Calculated properties

Formula, Symmetry, System, experiment, Functional, Remark, Result
monoclinic CrTlGeSeS₃, "P2₁/m, #11", -, -, HSE, -, computed minimum direct band gap 1.81 eV; bandgap calculated with spin–orbit coupling (SOC) 1.31 eV
monoclinic FeCaSiO₅, "C2/c, #15", -, -, r²SCAN, -, bulk modulus K 133 GPa
scheelite-type VScO₄, "I4₁/a, #88", -, "VScO4 (I41/amd): optical gap 3.49 eV (77 K, lowest band of the luminescence excitation spectrum)", HSE, -, computed Eg 4.0 eV
orthorhombic Lu₃SiC, "Cmcm, #63", Heᵢ, -, r²SCAN, in a cell of 20 atoms, He binding energy (one added atom) -1.46 eV; volume occupied by a single inserted He atom 1.8 Å3